Computed values

With vdW-DF-cx, we obtain for Eu2Ge2OS6Zn (P-421m) a unit-cell parameter a of 9.290 Å and a unit-cell edge length c of 6.066 Å. In the lab, it shows a = 9.397, c = 6.159 Å (powder XRD).

With LC-ωPBE, we obtain for cubic Sc2O3 (Ia-3) (on the r2SCAN structure) a calculated electronic band gap of 11.2 eV. In the lab, it shows a band gap of 5.7 eV.

With GGA-PBEsol, we obtain for Cd2Sb2Sr (P-3m1) a unit-cell parameter a of 4.701 Å and a unit-cell edge length c of 7.734 Å. Measurements on it find a = 4.709, c = 7.822 Å (diffraction).

Calculations on geikielite (magnesium titanium trioxide) (R-3) with r2SCAN+D3, under hydrostatic pressure yield a B_0 of 182 GPa. Experiment gives MgTiO3 (R-3) a bulk modulus of 161 GPa (single crystal, high-pressure single-crystal X-ray diffraction).

Calculations on dipotassium monosulfide (K2S) (Fm-3m) with BEEF-vdW, with its ensemble's spread yield a ΔE_f of -1.1 eV atom⁻¹. When it is measured, the formation enthalpy is -380.7 kJ/mol, or -1.315 eV/atom (298 K).

Calculations on Al2Fe3Si4 (Cmcm) with r²SCAN yield a ΔE_f of -0.2 eV atom⁻¹.

Calculations on antifluorite dilithium telluride with RPBE yield a unit-cell parameter a of 6.605 Å. Experimentally, it has a = 6.504 Å (antifluorite).

Calculations on B1 rubidium iodide with PBE+D3 yield a low-frequency dielectric constant of 5. Experiment gives it a static permittivity of 4.93 (NaCl structure, 300 K).

Calculations on I3KO13V2 (Ima2) with HSE yield a calculated minimum direct band gap of 2.94 eV.

Calculations on GdAl2 (Fd-3m) with PBE0 yield a ΔE_f of -0.6 eV atom⁻¹.

Calculations on Cs2AgSbCl6 double perovskite (Fm-3m) with rev-vdW-DF2 yield a ΔE_f of -1.5 eV atom⁻¹.

Calculations on tetragonal caesium superoxide with optB86b-vdW yield an atomic volume of 23 Å³ per atom. Experimentally, it has a volume of 24.55 Å³/atom (diffraction).

With r2SCAN+D4, we obtain for bismuth selenide iodide (BiSeI) (Pnma) a unit-cell parameter a of 8.858 Å, a b lattice parameter of 4.237 Å and a unit-cell edge length c of 10.764 Å. In the lab, it shows a = 8.697, b = 4.221, c = 10.574 Å (293 K, diffraction, on the paper's own axes).

Calculations on full-Heusler Ru2SiV with B3LYP yield an atomic volume of 13 Å³ per atom.

With BEEF-vdW, we obtain for Mn3B4 (Immm) a unit-cell parameter a of 2.952 Å, a b lattice parameter of 3.000 Å and a unit-cell edge length c of 12.701 Å. Measurements on it find a = 2.96, b = 3.032, c = 12.86 Å (diffraction, on the paper's own axes).

With GGA-PBE, we obtain for rutile cobaltous fluoride a m_spin(Co) of 2.52 Bohr magnetons. As measured, it has an ordered moment of 2.57 μB (for Co, at a low temperature).

With optB88-vdW, we obtain for L12 Rh3Zr a B_0 of 216 GPa.

Calculations on dysprosium sesquisulfide (Dy2S3) (Pnma) with r2SCANh (remark: 4f levels left out) yield a calculated electronic band gap of 1.6 eV. In experiments on it, the band gap is 1.77 eV (orthorhombic).

With DFT-LDA, we obtain for Bi2MnTe4 (R-3m) a modulus of elasticity in shear (isotropic) of 23.4 GPa, an E_iso of 59.2 GPa, an isotropic Poisson's ratio of 0.267, a C11 of 75.9 GPa, a C12 of 25.0 GPa and a C13 of 31.2 GPa.

Calculations on NaTl-type InLi with HSE06+D3 yield a B_0 of 49 GPa. In experiments on it, the bulk modulus is 39 GPa (NaTl type).

Calculations on monocalcium gallate (CaGa2O4) (Pna21) with DFT-LDA yield a low-frequency dielectric constant of 13. As measured, CaGa2O4 (phase not stated) has a static permittivity of 10.6 (ceramic, microwave frequency, sintered at 1275 C).

With r2SCAN0, we obtain for B3Ba6BiS12 (P21/c) a ΔE_f of -1.7 eV atom⁻¹.

With GGA-PBEsol, we obtain for AlO8Te2V (P21/c) a ΔE_f of -1.9 eV atom⁻¹.

With PBE+D3, we obtain for D022 Ni3V an atomic volume of 11 Å³ per atom. In the lab, it shows a volume of 11.31 Å³/atom (diffraction).